crystal; symmetry; case; theory; remark; total magnetic moment per atom [μB/atom]; lab value
infinite-layer SrFeO2; P4/mmm; spins ferromagnetic; HSE03; -; 0.99; -
rhombohedral Fe4Pt; R-3m; on the lattice of Fe4Co; BLYP; -; 2.14; -
tetragonal Ni2Cu; I4/mmm; -; DFT (PBEsol); -; 0.31; -
orthorhombic CaMnAsBr; Pmm2; -; DFT (PBE); not the ground state; 1.22; -
cubic Zn2FeSi; Fm-3m; on the lattice of Co2FeSi; DFT (PBE); -; 0.23; -
tetragonal MnFeCo; I4mm; -1% uniaxial strain along [100]; DFT (PBE); -; 2.05; -
trigonal Cu2ZnSiO4; P-3m1; -; DFT (PBE); -; 0.04; -
hexagonal Zr2Co3Ge; P63/mmc; -; DFT (PBE); -; 0.00; -
cubic Sr2NiMoO6; Fm-3m; +2% biaxial strain in the (001) plane; DFT (PBEsol); -; 0.20; -
galaxite (MnAl2O4); -; -; SCAN; not the ground state; 0.71; -
trigonal VS2; P-3m1; on the lattice of HfS2; DFT (PBE); -; 0.34; -
orthorhombic Pb2SbVO6; Amm2; -; DFT (PBEsol); -; 0.15; -
rhombohedral Li4RuCo3O8; R-3m; -; r2SCAN meta-GGA; -; 0.06; -
MnVCrO4; C2/c; -; PBE+U; -; 0.00; -
TaV3O8; Cmmm; on the lattice of TaNb3O8; DFT (PBE); -; 0.33; -
L10 PtCo; -; -; revTPSS; not the ground state; 0.00; net moment = 1.2 μB/atom
orthorhombic Cr3Hf2ZrN6; Amm2; at 12 GPa; rSCAN; -; 0.66; -
hexagonal LaCrGe3; P63/mmc; +3% biaxial strain in the (10-10) plane; r2SCAN meta-GGA; -; 0.38; unstrained LaCrGe3 (hexagonal, P63/mmc): saturation moment per atom = 0.25 μB
orthorhombic VReO3F2; Cmcm; -; PBE+U; -; 0.29; -
rhombohedral La2TiBiO6; R3; at 4 GPa; DFT (PBE); doubtful: the run may have ended in a false, metastable or unconverged electronic or spin state; 0.00; -
L12 SiNi3; -; on the lattice of PtNi3; DFT (PBE); -; 0.00; -
orthorhombic MnFe2; Fmmm; -; r2SCAN meta-GGA; -; 1.82; -
rhombohedral CuCoMn3O6; R-3c; -; r2SCAN meta-GGA; -; 1.40; -
hexagonal SbVS4; P-6m2; on the lattice of SbNbS4; r²SCAN+rVV10; -; 0.18; -